Computed values

Formula & Symmetry & System & Method & Result & lab value \\
\hline
CsCl-type LaCd & - & at a pressure of 2 GPa & DFT (LDA) & elastic tensor component C$_{44}$ 40.92 GPa; Hill-averaged Poisson ratio 0.372 & - \\
NbP & I4$_1$md & - & DFT-PBEsol & elastic tensor component C$_{44}$ 111.7 GPa; Hill-averaged Poisson ratio 0.261; v$_L$ (polycrystal) 7.343 km s⁻¹; polycrystalline transverse sound velocity 4.176 km s⁻¹; Θ$_D$ (elastic) 553.8 K & C44 109 GPa (tetragonal non-centrosymmetric, single crystal, 77 K, ultrasound pulse-echo) \\
TiVGe2 & P4/mmm & - & MACE-MPA-0 (machine-learned potential) & elastic tensor component C$_{44}$ 20.33 GPa; Hill-averaged Poisson ratio 0.335 & - \\
Co2ZrSi2 & I4/mmm & at 5 GPa & PET-OMAD-S (machine-learned potential) & elastic tensor component C$_{44}$ 123.0 GPa; Hill-averaged Poisson ratio 0.266; v$_L$ (polycrystal) 7.211 km s⁻¹; polycrystalline transverse sound velocity 4.069 km s⁻¹; Θ$_D$ (elastic) 576.0 K & - \\
AlB2-type MgB2 & P6/mmm & - & DFT-PBEsol & elastic tensor component C$_{44}$ 77.34 GPa; Hill-averaged Poisson ratio 0.179; v$_L$ (polycrystal) 10.93 km s⁻¹; polycrystalline transverse sound velocity 6.837 km s⁻¹; Θ$_D$ (elastic) 1060 K & Poisson's ratio 0.181 (ceramic, resonant ultrasound spectroscopy), Debye temperature 750 K (calorimetric, from zero-field background analysis, specific heat) \\
delafossite CuInO2 & R-3m & - & DFT-PBEsol & elastic tensor component C$_{44}$ 17.54 GPa; Hill-averaged Poisson ratio 0.376; v$_L$ (polycrystal) 5.371 km s⁻¹; polycrystalline transverse sound velocity 2.394 km s⁻¹; Θ$_D$ (elastic) 336.2 K & - \\
face-centered cubic Pt & - & - & DFT-PBEsol & elastic tensor component C$_{44}$ 74.83 GPa; orientationally averaged unscreened plasma frequency 8.895 eV; (ρλ)_avg over directions 3.456 10⁻¹⁶ Ω m²; Hill-averaged Poisson ratio 0.396; v$_L$ (polycrystal) 4.171 km s⁻¹; polycrystalline transverse sound velocity 1.735 km s⁻¹ & C44 76.5 GPa (single crystal, 300 K), plasma energy 5.15 eV (Drude fit by eye to infrared optical constants), Poisson's ratio 0.38 (293 K), longitudinal speed of sound 3.96 km/s (298 K), transverse speed of sound 1730 m/s (293 K) \\
L12 ZrIr3 & Pm-3m & - & DFT-PBEsol & elastic tensor component C$_{44}$ 220.9 GPa; Hill-averaged Poisson ratio 0.264; v$_L$ (polycrystal) 5.364 km s⁻¹; polycrystalline transverse sound velocity 3.036 km s⁻¹; Θ$_D$ (elastic) 405.4 K & - \\
Ni$_3$Pd & P6$_3$/mmc & - & PET-OMat-S (machine-learned potential) & elastic tensor component C$_{44}$ 44.16 GPa; Hill-averaged Poisson ratio 0.355; v$_L$ (polycrystal) 5.230 km s⁻¹; polycrystalline transverse sound velocity 2.481 km s⁻¹; Θ$_D$ (elastic) 362.7 K & - \\
L10 NiCu & P4/mmm & - & PET-OMAD-S (machine-learned potential) & elastic tensor component C$_{44}$ 102.6 GPa; Hill-averaged Poisson ratio 0.341; v$_L$ (polycrystal) 5.445 km s⁻¹; polycrystalline transverse sound velocity 2.672 km s⁻¹; Θ$_D$ (elastic) 404.7 K & - \\
Al$_3$P$_2$Sb & P3m1 & - & PET-OMAD-S (machine-learned potential) & elastic tensor component C$_{44}$ 30.79 GPa; Hill-averaged Poisson ratio 0.295; H$_V$ (empirical estimate) 4.942 GPa; v$_L$ (polycrystal) 5.949 km s⁻¹; polycrystalline transverse sound velocity 3.207 km s⁻¹; Θ$_D$ (elastic) 374.7 K & - \\
AlB2-type HfB$_2$ & - & - & PET-OMAD-S (machine-learned potential) & elastic tensor component C$_{44}$ 221.1 GPa; maximum phonon frequency at Γ (simulation cell) 762.3 1/cm; Hill-averaged Poisson ratio 0.148; v$_L$ (polycrystal) 6.656 km s⁻¹; polycrystalline transverse sound velocity 4.279 km s⁻¹; Θ$_D$ (elastic) 654.6 K & Poisson's ratio 0.12 (polycrystal), Debye temperature 499 K (calorimetric, low-temperature heat capacity) \\